Simulation summary

| crystal | space group | experimental value | theory | formation energy [eV per atom] |
|---|---|---|---|---|
| triclinic V4Si4O13 | P-1 | - | r²SCAN+U | -2.73 |
| trigonal Hf2CI2 | P-3c1 | - | r²SCAN+rVV10 | -0.97 |
| orthorhombic TaOsIr2 | Cmcm | - | DFT-r2SCAN | -0.55 |
| orthorhombic YCo3Ga2 | Cmmm | - | DFT-r2SCAN | -0.33 |
| rhombohedral Gd3LuTi4O14 | R-3m | - | DFT-r2SCAN | -3.59 |
| rhombohedral Mg9Zn2As4Te5 | R-3m | - | r²SCAN+rVV10 | -0.80 |
| triclinic RbTmHfSe4 | P-1 | - | r²SCAN+rVV10 | -1.83 |
| tetragonal Co2FeAl | P4/mmm | Co2FeAl (alloy, Pm-3m): formation enthalpy = -90 kJ/mol (298 K, high-temperature direct synthesis calorimetry) | DFT-r2SCAN | -0.36 |
| tetragonal Na2PtCuAl4Ge2 | I4/mmm | - | DFT-r2SCAN | -0.43 |
| tetragonal Fe7Co4Ga | P4/mmm | - | DFT-r2SCAN | -0.14 |
| tetragonal CoAl5 | I4/mcm | - | DFT-r2SCAN | -0.23 |
| tetragonal La2AgAlB9 | I4/mmm | - | DFT-r2SCAN | -0.55 |
| tetragonal TaPd | P4/nmm | - | DFT-r2SCAN | -0.37 |
| Sc10Zr10Ru15Ag9Si | I4 | - | DFT-r2SCAN | -0.57 |
| monoclinic Cs15AgPd8I16Cl32 | Cm | - | HSEsol | -1.18 |
| hexagonal Co4OsPt3 | P-6m2 | - | DFT-r2SCAN | 0.04 |
| Ti2Sb3S4 | P21/m | - | r²SCAN+D4 | -0.98 |
| tetragonal PrZr2Ir2 | I4/mmm | - | DFT-r2SCAN | -0.84 |
| Bi3AlO6 | P21 | - | r²SCANh | -1.69 |
| IrAsSe | Pca21 | - | r²SCAN+rVV10 | -0.61 |
| TaPtSi | Pnma | - | DFT-r2SCAN | -0.76 |
| tetragonal Fe5Ni3 | P4/mmm | - | DFT-r2SCAN | -0.01 |
| tetragonal RbKSi2 | I41/acd | - | DFT-r2SCAN | -0.12 |
| Zn2SnSiAs4 | I-4 | - | r²SCANh | -0.28 |